Calculated properties

Fe2InPb (Imm2) / SOGGA11 / E_form 0.05 eV atom⁻¹
Pb7S3Se4 (R3m) / PET-OMAD-S (machine-learned potential) / E_form -0.54 eV atom⁻¹
CsNa2InCl6 (R3) / HSE06 hybrid DFT / mean atomic volume 29.6 Å³ per atom
Sr2NH (P-3m1), at the lattice parameters of Ba2NH / PET-MAD-S 1.6 (machine-learned potential) (remark: without LO-TO splitting) / highest Γ-point phonon frequency 597 cm-1
Pb5SSe2Te2 (I4mm) / DFT (PBEsol) / E_form -0.44 eV atom⁻¹
Mg3AlGaSe6 (R3m) / r2SCAN+D3(BJ) / unit cell dimension a 3.976 Å / unit-cell edge length c 58.01 Å / ρ 4.037 g/cm^3 / mean distance to the closest neighbouring atom 2.506 Å / minimum first-shell coordination distance d_min of Al 2.613 Å / first-shell Al bond distance (max.) 2.667 Å
Bi2O2Se (I4/mmm) / OFR2 / mean atomic volume 18.3 Å³ per atom [experiment: volume = 18.49 Å³/atom (diffraction)]
Hf3ZrO (Pm-3m) / r2SCAN meta-GGA / bulk modulus K 144 GPa
TiPb2O6 (P-31m) / DFT (PBEsol) / CBM effective mass 0.24 m_0
CaPtSn2Si (I4mm) / r2SCAN meta-GGA / E_form -0.56 eV atom⁻¹
TiRu2 (P-6m2), at the lattice parameters of MoRu2 / r2SCAN meta-GGA / DOS near EF (about ±0.2 eV) 1.065 states/eV per atom / Drude ħω_p (rms average over x, y and z) 4.890 eV / in-plane Drude plasma frequency 5.540 eV / Drude plasma energy ħω_p along the c axis 3.219 eV / direction-averaged ρλ 8.166 10⁻¹⁶ Ω m² / product of resistivity and electron mean free path in the ab plane 7.137 10⁻¹⁶ Ω m²
CsIn4Cl5 (I4/m) / WC (remark: doubtful: it includes the strain energy of another functional's geometry) / E_form -0.98 eV atom⁻¹
Cu3Sn (P63/mmc), (11-20) in-plane biaxial strain of -1.5% / LDA (VWN) / DOS near EF (about ±0.2 eV) 0.279 states/eV per atom
Mg4Bi2AsPO12 (Amm2) / SevenNet-l3i5 (machine-learned potential) / mean atomic volume 13.2 Å³ per atom
SrSWO6 (P3) / DFT (PBEsol) / min. optical phonon freq. at Γ (imag. as negative) 81.95 cm-1 / mean high-frequency relative permittivity 3.565 / zero-frequency electronic refractive index (directional average) 1.888 / signed birefringence (nε − nω) -0.283
WIrTiAl (F-43m), at the lattice parameters of NbIrTiAl / HSE06 hybrid DFT / magnetic moment 0.49 μB per atom
Mg2BeHgZn2Te6 (C2) / SCAN+rVV10 / mean atomic volume 29.5 Å³ per atom
Cu2CdCl4 (P-42m) / DFT (PBEsol) / directionally averaged hole effective mass (harmonic mean) 1.349 m_0 / GH 7.55 GPa / modulus of elasticity (Hill average) 20.49 GPa / C11 29.61 GPa / C12 21.36 GPa
Mg3Rh2Cu (P4/mmm) / PET-OMAD-S (machine-learned potential) / C44 66.27 GPa / ν (Hill average) 0.276 / longitudinal sound velocity vl (polycrystalline) 5.186 km/s / shear sound speed (polycrystalline) 2.884 km/s / Debye temperature ΘD from the average sound velocity 390.0 K
HfYB4 (Pmmm) / DFT (PBEsol) / mean atomic volume 10.7 Å³ per atom
ZnAl4As4S (R3m), +2.4% biaxial strain in the (0001) plane, other dimensions held / r2SCAN meta-GGA / static εr 10.8
Li2GaBTe4 (I-4) / MACE-MPA-0 (machine-learned potential) (remark: without LO-TO splitting) / highest Γ-point phonon frequency 458 cm-1
RbLiO (P4/nmm) / DFT (PBEsol) (remark: doubtful) / CBM effective mass 0.37 m_0
Hg4Cd3Se2Te5 (R3m) / BEEF-vdW / min. optical phonon freq. at Γ (imag. as negative) 13.14 cm-1